Computed values

Compound	Space group	Case	Theory	Remark	Result	experiment
rutile tin dioxide	-	-3.6% equibiaxial strain in (100), other strain components zero	rigid-ion Morse (force field)	-	lowest zone-centre optic mode frequency (negative when imaginary) 135.6 cm^-1	-
CdIr2Sn2	P-3m1	+2% biaxial strain in the (0001) plane	OFR2	-	DOS within ~0.2 eV of EF 0.476 states/eV per atom; E_strained − E_unstrained 7.956 meV atom⁻¹; average in-plane normal stress (+ tensile, − compressive) 3.596 GPa	-
Al3GaBP5	No. 160	-	r2SCAN	without LO-TO splitting	highest optical phonon frequency at Γ 725 cm^-1	-
SnTaV2	No. 63	ε_biax = -2.25% in the (001) plane	PET-OMat-S (machine-learned potential)	without LO-TO splitting	highest optical phonon frequency at Γ 301 cm^-1	-
hafnium silicate	No. 141	applied [110]–[001] shear of +4.5%	HSE06	-	calculated band gap Eg 6.70 eV	unstrained HfSiO4 (amorphous): band gap 6.0 eV
HfWNbC3	No. 156	-	PBEsol	-	DOS within ~0.2 eV of EF 0.467 states/eV per atom; isotropic shear modulus μ (Hill approximation) 61.56 GPa; Hill-averaged Young's modulus 168.7 GPa; C11 301.1 GPa; C12 177.3 GPa; C13 170.3 GPa	-
Al2Ti	No. 63	-	HSEsol	-	calculated band gap Eg 0.00 eV	-
tetragonal germanium disulfide	No. 122	-	MS2	-	calculated band gap Eg 3.00 eV	GeS2 (amorphous, glass): optical gap 3.2 eV (approximate)
Rh2BaGeAs	No. 107	ε_biax = +3% in the (001) plane	r2SCAN	-	strain component in the direction normal to (001) -3.520 %	-
CuAl2-type iron digermanide	-	[001] axis strained uniaxially by -2.4%	r2SCAN+rVV10	-	magnetic moment 0.55 μ_B/atom	-
CuAgBr6	No. 149	-	mTASK	-	DOS within ~0.2 eV of EF 1.061 states/eV per atom	-
Al4MgSr	No. 191	-	r2SCAN	-	DOS within ~0.2 eV of EF 0.476 states/eV per atom	-
Zn2Ag2MgSr	No. 164	-	OFR2	-	DOS within ~0.2 eV of EF 0.419 states/eV per atom	-
GaIn4As3Sb2	No. 160	3 GPa	PET-OMat-S (machine-learned potential)	-	lowest zone-centre optic mode frequency (negative when imaginary) 23.98 cm^-1	-
RhNaRb2Br6	No. 164	-	r2SCAN+D3(BJ)	-	static relative permittivity 6.4	-
SnSrTe2	No. 8	-	TASK	-	conduction-band effective mass 0.28 m_e	-
PtLi2K2O4	No. 12	under uniaxial strain of +1% in the [001] direction, other dimensions fixed	DSH	-	calculated band gap Eg 4.81 eV	-
Ga5P2Sb3	No. 160	-	PBEsol	-	heat of formation -0.16 eV per atom	-
Al4NP2As	No. 6	-	SOGGA11	-	average volume per atom 17.8 Å3/atom	-
KRb3Pt2H4	P-4m2	-0.8% uniaxial strain along [100]	HSE06	-	calculated band gap Eg 2.81 eV	-
Al2CuMo	No. 123	-	PBEsol	-	lowest zone-centre optic mode frequency (negative when imaginary) 166.7 cm^-1	-
aluminum arsenide	-	-	PET-OMAD-S (machine-learned potential)	without LO-TO splitting	highest optical phonon frequency at Γ 350 cm^-1	highest zone-centre phonon 363 cm⁻¹ (zinc blende, Raman)
AlZnAuTi	No. 47	-	HSE06	-	lowest zone-centre optic mode frequency (negative when imaginary) 97.83 cm^-1	-
Zn3Hg2Be2Te7	No. 160	-	PBEsol	-	Debye temperature from elastic constants 203.2 K	-
Cu2BaGeSe4	No. 23	+1.5% equibiaxial strain in (001), other strain components zero	LDA	-	E_strained − E_unstrained 3.178 meV atom⁻¹; average in-plane normal stress (+ tensile, − compressive) 1.425 GPa	-
Ag2TiHf	No. 99	-	r2SCAN	-	lowest zone-centre optic mode frequency (negative when imaginary) 119.7 cm^-1	-
Zn5Sr	No. 191	-	PBEsol	doubtful	DOS within ~0.2 eV of EF 0.346 states/eV per atom	-
PdPtHf4	No. 123	[001] axis strained uniaxially by -1.2%	HSE06	-	DOS within ~0.2 eV of EF 0.443 states/eV per atom; E_strained − E_unstrained 0.727 meV atom⁻¹; applied uniaxial stress (σ > 0 for tension) -0.955 GPa	-
PbB2SeS3	No. 5	-	PBEsol	-	polycrystalline longitudinal sound velocity 4.165 km/s; shear sound speed (polycrystalline) 2.318 km/s; Debye temperature from elastic constants 285.9 K	-
LiNbO3-type zinc metatitanate	No. 161	[0001] axis strained uniaxially by -1.5%	HSE06	-	calculated direct band gap 4.644 eV	unstrained ZnTiO3 (R-3): band gap 3.1 eV
Tl3Ag3TeSe5	No. 8	-	LDA	doubtful: it includes the strain energy of another functional's geometry	mixing energy relative to AgTlSe2 and AgTlTe2 in the R-3m structure 2.907 meV atom⁻¹	-
Cd3SbBr3	Pm	-	HSE06	-	calculated band gap Eg 1.30 eV	-